{"compound": "Sn4S3Se", "space_group": "P4/mmm", "method": "DFT-r2SCAN", "volume per atom [Å3/atom]": 25}
{"compound": "SnTi₂", "space_group": "P6₃/mmc", "system": "+3% biaxial strain in the (0001) plane", "method": "DFT (LDA)", "volume per atom [Å3/atom]": 18, "lab value": "unstrained SnTi2 (P63/mmc): volume = 17.81 Å³/atom (diffraction)"}
{"compound": "ThNa₂Br₃Cl₃", "space_group": "P31m", "method": "DFT (LDA)", "volume per atom [Å3/atom]": 28}
{"compound": "MgScGa6", "space_group": "P4/mmm", "method": "MACE-MPA-0 (machine-learned potential)", "volume per atom [Å3/atom]": 18}
{"compound": "Ga₂BN₂P", "space_group": "Imm2", "system": "+2% uniaxial strain along [001]", "method": "DFT-r2SCAN", "volume per atom [Å3/atom]": 12}
{"compound": "Hf₃MgN₄", "space_group": "Pm3̄m", "method": "DFT-r2SCAN", "volume per atom [Å3/atom]": 11}
{"compound": "Si", "space_group": "P2₁/m", "method": "GFN1-xTB (tight binding)", "volume per atom [Å3/atom]": 23, "lab value": "Si (Fd-3m): volume = 20.02 Å³/atom (diffraction)"}
{"compound": "LaYBi2", "space_group": "R-3m", "system": "+1% biaxial strain in the (10-10) plane", "method": "MACE-MPA-0 (machine-learned potential)", "volume per atom [Å3/atom]": 35}
{"compound": "MgYCo4", "space_group": "F-43m", "method": "HSE12s", "remark": "doubtful", "volume per atom [Å3/atom]": 17}
{"compound": "BeMgCsCl₅", "space_group": "P1", "method": "DFT-r2SCAN", "volume per atom [Å3/atom]": 29}
{"compound": "PS₂", "space_group": "C2", "method": "rVV10", "volume per atom [Å3/atom]": 23}
{"compound": "GaZr₃", "space_group": "Pm3̄n", "method": "DFT-HSE06", "volume per atom [Å3/atom]": 21}
{"compound": "V₂Ta₃N₅", "space_group": "P6̄m2", "method": "SevenNet-0 (machine-learned potential)", "volume per atom [Å3/atom]": 10}
{"compound": "K₄H₂ClBr", "space_group": "P2/m", "method": "r2SCAN+D3(BJ)", "volume per atom [Å3/atom]": 28}
{"compound": "AgRbK2OI2", "space_group": "I4mm", "method": "N12", "volume per atom [Å3/atom]": 36}
{"compound": "Mo₆B₂Ge", "space_group": "P312", "method": "HISS", "volume per atom [Å3/atom]": 15}